1. Cu2HgSiSe4 in Pmn21: GW (G₀W₀@r²SCAN) calculated band-gap energy 0.91 eV
2. Li3PaPu2S6 in C2/m, #12: HSE06 calculated band-gap energy 0.27 eV
3. Ta2NiS5 in Cmcm, #63, on the HSE06 structure: G₀W₀@HSE06 calculated band-gap energy 0.60 eV; vs experiment: optical gap 0.27 eV (for direct transitions, at an unstated temperature, by infrared spectroscopy, on a single crystal)
4. LaOBr in P4/nmm, #129, on the r2SCAN structure: G₀W₀@PBE calculated band-gap energy 6.03 eV; vs experiment: optical gap 5.35 eV (powder, diffuse reflectance edge)
5. NaCuSe in P4/nmm, #129: GW (G₀W₀@r²SCAN) calculated band-gap energy 1.44 eV
6. KRuBr5 in P-1, #2: HSE06 calculated band-gap energy 1.27 eV
7. La3NiWO6S3 in P63/m, #176: HSE06 calculated band-gap energy 0.60 eV
8. cuprite Cu2O: GW (G₀W₀@r²SCAN) calculated band-gap energy 1.75 eV; vs experiment: band gap 2.0 eV (bulk)
9. chalcopyrite CuGaS2, on the r2SCAN structure: G₀W₀@r²SCAN, plus r²SCAN's shift by spin-orbit coupling calculated band-gap energy 2.15 eV; vs experiment: band gap 2.43 eV
10. YCuHfS4 in Imma: GW (G₀W₀@HSE06) calculated band-gap energy 1.42 eV
11. Ag3VO4 in C2/c, on the r2SCAN structure: G₀W₀@r²SCAN calculated band-gap energy 2.19 eV
12. Sr3PaTi2O9 in P-3m1, #164: HSE06 calculated band-gap energy 0.20 eV
13. chalcopyrite AgInS2 in I-42d, on the r2SCAN structure: evGW0 calculated band-gap energy 1.87 eV; vs experiment: band gap 1.87 eV (300 K)
14. Cu2SnSeS2 in Cmc21, #36: GW (G₀W₀@HSE06) calculated band-gap energy 0.76 eV
15. PbCl2-type ThS2 in Pnma: GW (G₀W₀@r²SCAN) calculated band-gap energy 2.07 eV
16. LiCu3TiS4 in P-43m, #215, on the r2SCAN structure: G₀W₀@r²SCAN, plus r²SCAN's shift by spin-orbit coupling calculated band-gap energy 2.64 eV; vs experiment: band gap 2.23 eV (powder, diffuse reflectance)